{"compound": "LiAgF2", "space_group": "P63/mmc", "system": "(11-20) surface, 7.3 Å film", "method": "HSE06@PBE", "calculated band gap [eV]": 3.58}
{"compound": "D1a MoNi₄", "system": "(110) facet, slab thickness = 4.1 Å", "method": "DFT-PBE", "calculated band gap [eV]": 0.00, "experiment": "bulk MoNi4 (I4/m): band gap 0 eV (metallic, no gap)"}
{"compound": "NbCd3", "space_group": "Pm-3m", "system": "(111) surface, 4.9 Å film", "method": "DFT (r2SCAN)", "calculated band gap [eV]": 0.00}
{"compound": "ordered Mg₀.₂₅Cd₀.₂₅Zn₀.₅O", "space_group": "P3m1, trigonal", "system": "(11-20) facet, slab thickness = 5.0 Å", "method": "DFT-PBEsol", "calculated band gap [eV]": 1.46}
{"compound": "AlInO₃", "space_group": "P6₃/mmc, hexagonal", "system": "(10-10) facet, slab thickness = 11.3 Å", "method": "DFT (r2SCAN)", "calculated band gap [eV]": 1.90}
{"compound": "ordered In₀.₇₅Ga₀.₂₅P", "space_group": "P-43m, cubic", "method": "PBE0@PBE", "calculated band gap [eV]": 1.92, "experiment": "In0.75Ga0.25P (P63mc): band gap 1.6 eV (nanostructure, 10 K, photoluminescence assigned to band-to-band emission)"}
{"compound": "MgSe", "system": "(11-20)-oriented film, film thickness ~8 Å", "method": "hybrid DFT (HSE06)", "calculated band gap [eV]": 3.86}
{"compound": "PbI₂", "system": "two-dimensional structure", "method": "hybrid DFT (HSE06)", "calculated band gap [eV]": 3.28}
{"compound": "zinc-blende AlP", "system": "(110) facet, slab thickness = 3.8 Å", "method": "hybrid DFT (HSE06)", "calculated band gap [eV]": 3.05, "experiment": "bulk AlP (F-43m): band gap 2.45 eV (300 K)"}
{"compound": "ordered Sn₀.₅Si₀.₅", "space_group": "R3m, rhombohedral", "method": "AM05+SOC", "calculated band gap [eV]": 0.00}
{"compound": "HfPbSi₂O₈", "space_group": "Cmm2, orthorhombic", "method": "DFT-PBEsol", "calculated band gap [eV]": 0.54}
{"compound": "AlVSe2Te2", "space_group": "Pm", "system": "sheet, 1 layer", "method": "vdW-DF-C09", "calculated band gap [eV]": 0.00}